DFT results

With GGA-PBE, we obtain for TiMo2CN2 [P-3m1] an average DOS within approximately ±0.2 eV of the Fermi level of 0.491 states/eV per atom.
With GGA-PBE, we obtain for a 2D slab of TaBiO2Se2 an average DOS within approximately ±0.2 eV of the Fermi level of 0.236 states/eV per atom.
Calculations on WCrN2 [P-3m1] (on the lattice of WMoN2) with GGA-PBEsol yield an average DOS within approximately ±0.2 eV of the Fermi level of 0.784 states/eV per atom, a Fermi velocity averaged over the Fermi surface of 3.277 10⁵ m/s, a degree of spin polarisation around E_F of 39.01 % and a highest spin magnetic moment among all atomic sites of 1.314 μ_B.
With GGA-PBEsol, we obtain for monoclinic PtVTe4 [P2/m] (at 8 GPa) an average DOS within approximately ±0.2 eV of the Fermi level of 0.543 states/eV per atom, a degree of spin polarisation around E_F of 37.57 % and a highest spin magnetic moment among all atomic sites of 1.400 μ_B.
With GGA-PBE, we obtain for orthorhombic Cu2NiPt [Pmm2] an average DOS within approximately ±0.2 eV of the Fermi level of 0.995 states/eV per atom, a Fermi velocity averaged over the Fermi surface of 2.709 10⁵ m/s, a highest spin magnetic moment among all atomic sites of 0.170 μ_B, a direction-averaged Drude plasma frequency of 4.938 eV and a mean ρ_0 × λ over crystal directions of 8.365 10⁻¹⁶ Ω m².
Calculations on tetragonal RuTiLa2O6 [P4/mmm] with r2SCAN meta-GGA yield an average DOS within approximately ±0.2 eV of the Fermi level of 0.259 states/eV per atom.
Calculations on rock-salt NbC with GGA-PBEsol yield an average DOS within approximately ±0.2 eV of the Fermi level of 0.360 states/eV per atom, a Fermi velocity averaged over the Fermi surface of 8.205 10⁵ m/s, a shear modulus (VRH average) of 222.4 GPa, a Young's modulus E in the Hill approximation of 542.4 GPa, a C11 of 721.7 GPa and a C12 of 121.9 GPa. When it is measured, the shear modulus is 198 GPa (room-temperature experiment of Brown et al. 1966), the Young's modulus is 580 GPa, the C11 is 620 GPa (rock salt, single crystal) and the C12 is 200 GPa (rock salt, single crystal).
Calculations on cubic ZnNi2Ge [Fm-3m] with RPBE yield an average DOS within approximately ±0.2 eV of the Fermi level of 0.588 states/eV per atom and a Fermi velocity averaged over the Fermi surface of 5.263 10⁵ m/s.
With MS2, we obtain for orthorhombic PbLaLiP2 [Pmmm] an average DOS within approximately ±0.2 eV of the Fermi level of 0.268 states/eV per atom.
With r2SCAN meta-GGA, we obtain for orthorhombic MgLi2 [Cmcm] an average DOS within approximately ±0.2 eV of the Fermi level of 0.452 states/eV per atom.
Calculations on T′-phase CuLa2O4 (+1.5% shear, axes [100] and [001]) with GGA-PBEsol (remark: doubtful) yield an average DOS within approximately ±0.2 eV of the Fermi level of 0.132 states/eV per atom.
Calculations on tistarite (Ti2O3) with revPBE (remark: doubtful) yield an average DOS within approximately ±0.2 eV of the Fermi level of 0.412 states/eV per atom.